As measured, unstrained BiSe (Fm-3m) has a volume of 26.87 Å³/atom (diffraction). r²SCAN+D3(BJ) gives nevskite (bismuth monoselenide) (P-3m1, No. 164) (-1% biaxial strain in the (0001) plane) a cell volume per atom of 29.8 Å³ per atom.

SevenNet-l3i5 (machine-learned potential) predicts that Mn2FeNi (P4mm) has a cell volume per atom of 10.9 Å³ per atom.

CHGNet 0.3.0 (machine-learned potential) gives Mn6O (P-31m) (+1.5% uniaxial strain along [0001]) (remark: doubtful: it relaxed to a cell whose proportions differ from the given one's by over 8%) a cell volume per atom of 10.3 Å³ per atom.

PET-OMat-S (machine-learned potential) predicts that Cu2OSe (P-4m2) (-0.8% biaxial strain in the (001) plane) has a cell volume per atom of 15.2 Å³ per atom.

In the lab, unstrained CaSO4 (Cmcm) shows a volume of 12.63 Å³/atom (diffraction). GGA-PBEsol gives anhydrite (CaSO4) (Cmcm) (+1% biaxial strain in the (100) plane) a cell volume per atom of 12.8 Å³ per atom.

DFT-LDA predicts that rhombohedral As<sub>4</sub>GaIn<sub>3</sub> (R3m, No. 160) (-0.8% biaxial strain in the (0001) plane) has a cell volume per atom of 25.9 Å³ per atom.

GFN1-xTB (tight binding) gives rhombohedral GeSi (R-3m, No. 166) (+2% uniaxial strain along [11-20]) a cell volume per atom of 23.2 Å³ per atom.

PET-OMat-S (machine-learned potential) predicts that HfVO4 (Cmmm) (-0.5% uniaxial strain along [001]) has a cell volume per atom of 11.5 Å³ per atom.

PET-OMAD-S (machine-learned potential) predicts that AgCu7O4 (P2/m) has a cell volume per atom of 13.0 Å³ per atom.

rev-vdW-DF2 predicts that monoclinic PbS<sub>2</sub>Sn (C2/m, No. 12) has a cell volume per atom of 25.5 Å³ per atom.

Experimentally, MnNi (P4/mmm) has a volume of 11.89 Å³/atom (diffraction). DFT-LDA predicts that rhombohedral MnNi (R-3m, No. 166) (remark: doubtful) has a cell volume per atom of 10.0 Å³ per atom.

LAK gives cubic AgBiCuPd (F-43m, No. 216) a cell volume per atom of 19.7 Å³ per atom.

PET-OMat-S (machine-learned potential) predicts that Hf5NbCN5 (P3m1) (at 16 GPa) has a cell volume per atom of 11.1 Å³ per atom.

SevenNet-l3i5 (machine-learned potential) predicts that InAlAsBi (R3m) has a cell volume per atom of 31.9 Å³ per atom.

GGA-PBEsol gives tetragonal HfN<sub>3</sub>W<sub>2</sub> (I4/mmm, No. 139) a cell volume per atom of 10.4 Å³ per atom.

GGA-PBEsol gives hexagonal LaNaPd<sub>10</sub> (P6/mmm, No. 191) a cell volume per atom of 17.6 Å³ per atom.

GGA-PBEsol predicts that rhombohedral LuO<sub>3</sub>Y (R3c, No. 161) (+1.5% uniaxial strain along [11-20]) has a cell volume per atom of 13.9 Å³ per atom.

PET-OMat-S (machine-learned potential) predicts that Pb2MoWO8 (I-4) (-3% uniaxial strain along [110]) has a cell volume per atom of 15.5 Å³ per atom.

GGA-PBE gives SnCdTe2 (R-3m) a cell volume per atom of 31.0 Å³ per atom.

GGA-PBE predicts that trigonal AlGa<sub>3</sub>O<sub>9</sub>Ti<sub>2</sub> (P-3m1, No. 164) has a cell volume per atom of 12.3 Å³ per atom.

PBE+D3(BJ) predicts that trigonal C<sub>6</sub>Si<sub>5</sub>Sn (P31m, No. 157) has a cell volume per atom of 11.1 Å³ per atom.

rev-vdW-DF2 predicts that W2Se3Te (P3m1) (P3m1 order with 15% unlike pairs) has a cell volume per atom of 21.7 Å³ per atom.

MACE-MPA-0 (machine-learned potential) gives Hf5C4N (R-3m) a cell volume per atom of 12.4 Å³ per atom.

MACE-MPA-0 (machine-learned potential) predicts that monoclinic As<sub>2</sub>LiO<sub>7</sub>Sc (C2, No. 5) has a cell volume per atom of 13.0 Å³ per atom.

GGA-PBE predicts that rhombohedral AlCdInO<sub>4</sub> (R3m, No. 160) (+2% uniaxial strain along [0001]) has a cell volume per atom of 12.8 Å³ per atom.

GGA-PBE gives C15 Al<sub>2</sub>Sc (Fd-3m, No. 227) a cell volume per atom of 18.2 Å³ per atom.

PET-MAD-S 1.6 (machine-learned potential) predicts that tetragonal HfSe<sub>8</sub>Zr<sub>3</sub> (P-4m2, No. 115) (at 1 GPa) has a cell volume per atom of 24.1 Å³ per atom.

GGA-PBEsol predicts that stannite Cu2MnSnS4 (I-42m) has a cell volume per atom of 19.7 Å³ per atom.

DFT-LDA gives trigonal S<sub>3</sub>TeW<sub>2</sub> (P-3m1, No. 164) (P3m1 order with 5% unlike pairs) a cell volume per atom of 18.8 Å³ per atom.

PBE+D3(BJ) gives monoclinic ClISnTe (Cm, No. 8) a cell volume per atom of 35.0 Å³ per atom.

GGA-PBEsol predicts that Ti2Ta2Si3Ge (Pmm2) (+2.4% biaxial strain in the (001) plane) has a cell volume per atom of 15.6 Å³ per atom.

Measurements on ZnSiO3 (C2/c) find a volume of 11.05 Å³/atom (diffraction). GGA-PBE predicts that ZnSiO3 (Ibam) has a cell volume per atom of 14.4 Å³ per atom.